Calculated properties

[PBEsol] delta′-NbN [P6_3/mmc], biaxial ε∥ = -1%, (10-10) plane: N(E) within ~0.2 eV of EF = 0.201 states/eV per atom, average electron speed at the Fermi level = 4.959 10⁵ m/s, energy relative to the unstrained structure = 4.891 meV/atom, average in-plane stress (σxx + σyy)/2 (tensile > 0) = -7.305 GPa
[rSCAN] hcp Ru [P63/mmc]: N(E) within ~0.2 eV of EF = 0.793 states/eV per atom, average electron speed at the Fermi level = 6.944 10⁵ m/s
[r2SCAN] MoZrTi2C4 [C2/m], biaxial ε∥ = -1.5%, (001) plane: N(E) within ~0.2 eV of EF = 0.324 states/eV per atom, energy relative to the unstrained structure = 9.724 meV/atom, average in-plane stress (σxx + σyy)/2 (tensile > 0) = -9.611 GPa
[PBE] RhCo [R-3m]: N(E) within ~0.2 eV of EF = 1.488 states/eV per atom, average electron speed at the Fermi level = 3.473 10⁵ m/s, spin polarization near the Fermi level = -32.92 %, maximum atom-resolved spin moment = 1.875 μ_B, relative energy vs. the P-6m2 polymorph = 27.46 meV/atom
[PBE] hexagonal NiMnGe [P6_3/mmc]: N(E) within ~0.2 eV of EF = 0.711 states/eV per atom, spin polarization near the Fermi level = -18.71 %, maximum atom-resolved spin moment = 2.897 μ_B
[PBEsol] ThCr2Si2-type TlCo2S2 [I4/mmm]: N(E) within ~0.2 eV of EF = 0.640 states/eV per atom, spin polarization near the Fermi level = 32.48 %, maximum atom-resolved spin moment = 0.821 μ_B; vs experimental value: ordered moment = 0.82 μB (for Co, saturated moment per Co)
[r²SCAN+rVV10] WTaTe4 [P-6m2]: N(E) within ~0.2 eV of EF = 0.494 states/eV per atom
[RPBE] Mo2TaN3 [P-6m2]: N(E) within ~0.2 eV of EF = 0.448 states/eV per atom